Within PBEsol0, AgCu3O2 (space group Cmce, #64) (+2% uniaxial strain parallel to [100]) is found to have a calculated band gap of 2.6 eV.

NaNbO3 (space group R3m) (+2.4% biaxial strain in the (0001) plane) was studied in GW (G0W0@PBEsol), where its calculated band gap equals 3.9 eV. In experiments on unstrained NaNbO3 (orthorhombic perovskite, Pbcm), the band gap is 3.45 eV.

Within HSE06, SnSSe (space group P-3m1) is found to have a calculated band gap of 1.0 eV. Experimentally, SnSSe (alloy, P-3m1) has a band gap of 1.59 eV (nanostructure, diffuse reflectance).

Within rSCAN, MoNiCuAl (space group Pmmm) is found to have a calculated band gap of 0.0 eV.